Rb4KI5 (I4/mmm) by r2SCAN -> mean electron mass 0.35 m_e
MgCu2In (P63/mmc), (11-20) surface, 10.9 Å film by mBEEF -> theoretical band gap 0.00 eV
InGaAs2 (P-4m2) by AM05 (remark: doubtful: it includes the strain energy of another functional's geometry) -> energy of formation -0.27 eV/atom
ordered GaAs0.8Sb0.2 (No. 82), neutral Ga(Sb) center, 40-atom host supercell, chemical potentials taken from the elemental phases by r2SCAN (remark: doubtful) -> defect formation energy 1.63 eV
CaRh6Ge3Sb (No. 187) by HISS -> density of states within about 0.4 eV of the Fermi level 0.245 states/eV per atom
half-Heusler TiRhSb, Zr(Ti) center, 1 out of 8 by HSE06 -> theoretical widest gap near the Fermi level 1.506 eV, theoretical gap between filled and empty levels 1.506 eV
ordered AgIn0.5Ga0.5O2 (No. 164), P(O) center (next to 1 Ag and 3 Ga), 1 out of 16 by PBEsol (remark: doubtful) -> net spin moment of the cell 0.377 μB, largest spin moment on one atom 0.091 μB
BaPd4B (001) (No. 62), slab thickness = 17.9 Å by HSE06 -> work function 2.80 eV
Sr3MnN3 (P63/m) by HSE06 -> density of states within about 0.4 eV of the Fermi level 0.241 states/eV per atom, spin polarisation near the Fermi level 95.86 %, largest spin moment on one atom 1.557 μB
SrSb2O6 (No. 12) by PBEsol -> volume 15.1 Å³/atom; vs experimental value: SrSb2O6 (P-31m): volume = 14.35 Å³/atom (294 K, diffraction)
NiAu5 (100) (No. 12), slab thickness = 13.1 Å by r2SCAN -> density of states within about 0.2 eV of the Fermi level 0.484 states/eV per atom
ordered InP0.5Sb0.5 (No. 1), neutral Sb(In) center (site 2 of 4), cell size N_atoms = 32 by r2SCAN -> theoretical gap between filled and empty levels 0.000 eV
Zr3TaMn8 (Cm), Fe substituting for Mn (site 3 of 4), 1 in 24 by HSE06 -> density of states within about 0.4 eV of the Fermi level 0.367 states/eV per atom, spin polarisation near the Fermi level -9.08 %, net spin moment of the cell 57.14 μB, largest spin moment on one atom 3.309 μB
Rh3Al4 (No. 166) by SCAN+rVV10 -> density of states within about 0.2 eV of the Fermi level 0.462 states/eV per atom
ordered CuIn0.5Al0.5Te2 (100) (No. 82), slab thickness = 12.2 Å by PBEsol -> theoretical band gap 0.91 eV
YZn6Ga2 (No. 123) by r2SCAN -> lattice constant a 4.036 Å, lattice constant c 8.989 Å
YCu3P2 (No. 164) by optPBE-vdW -> theoretical band gap 0.00 eV
Y2IrNiAl (Imm2), (100) surface, 4.1 Å film by SevenNet-0 (machine-learned potential) -> surface energy 1.21 J/m2
W5Ag2 (110) (No. 12), slab thickness = 8.7 Å by PBEsol -> work function 4.65 eV
La3Pd4Ga4 (Immm) by PET-MAD-S 1.6 (machine-learned potential) (remark: doubtful: it relaxed to a cell whose proportions differ from the given one's by over 8%) -> volume 21.6 Å³/atom
Ti4Ni3Ag5Al4 (No. 215) by vdW-DF2 -> energy of formation -0.19 eV/atom
Y6AsP4Bi (No. 12) by PET-OMAD-S (machine-learned potential) -> shear modulus (Hill average) 49.17 GPa, Young's modulus (Hill average) 123.0 GPa, highest zone-centre vibration of the computed cell 293.3 cm⁻¹, energy of mixing from Y6As5Bi and Y6P5Bi in the C2/m structure 2.543 meV/atom, Poisson's ratio (Hill average) 0.251, longitudinal speed of sound in a polycrystal 5.178 km/s
Sb3Te2Se2 (No. 12) by HSE06 -> theoretical band gap 0.00 eV
Ti4GaC2Se (No. 187), Zr(Ti) center (site 2 of 2), 1 out of 16 by PBEsol -> density of states within about 0.4 eV of the Fermi level 0.335 states/eV per atom